Calculated properties

Zn5S4Te (I-4m2), (100) surface, 5.9 Å film / DFT-PBEsol / theoretical band gap 1.27 eV
stishovite (SiO2) (P42/mnm), (110) surface, 8.9 Å film / HSE06@PBE / theoretical band gap 5.58 eV [experiment: bulk SiO2 (P42/mnm): optical gap = 8.75 eV (single crystal, 290 K, optical absorption threshold)]
monoclinic KCrF3 / DFT-r2SCAN / theoretical band gap 0.93 eV
Cd3SSe2 (110) (Cmc2_1, No. 36), slab thickness = 12.7 Å / DFT-PBE / theoretical band gap 1.34 eV